How well do first-principles methods describe Sc3OsC4 (Immm)?

Volume. Calculations give 11.45 Å³/atom with r2SCAN+rVV10, 11.27 Å³/atom with PBEsol, 11.53 Å³/atom with r2SCAN and 11.62 Å³/atom with PBE. Measurements give 11.51 Å³/atom (293 K, diffraction).